DFT results

Formula & Space group & Theory & Cell volume per atom [Å3/atom] & experimental value \\
\hline
V2CoPtH & P4/mmm & r²SCAN & 11 & - \\
Cd3In & Pm-3m & r²SCAN & 23 & - \\
monoclinic PbLaO$_2$Cl & P2$_1$/m & r²SCAN & 23 & - \\
orthorhombic Sn$_3$O$_2$F$_2$ & Pnma & r²SCAN+rVV10 & 20 & - \\
LaScS3 & Pnma & r²SCAN & 22 & - \\
cubic GdAlO$_3$ & Pm$\bar{3}$m & r²SCAN & 10 & GdAlO3 (Pnma): volume 10.38 Å³/atom (295 K, diffraction) \\
monoclinic TlMnBr$_6$ & C2/m & r²SCAN+U+rVV10 & 29 & - \\
tetragonal BaIn$_6$Ge$_2$ & P4/mmm & r²SCAN & 27 & - \\
monoclinic NaUIBr$_4$ & C2/m & r²SCAN+U & 43 & - \\
rhombohedral Ag$_7$PaSe$_6$ & R3 & r²SCAN & 24 & - \\
orthorhombic Y$_2$ScAg & Imm2 & r²SCAN & 26 & - \\
monoclinic RbSbS$_3$ & P2$_1$ & r²SCAN+rVV10 & 29 & - \\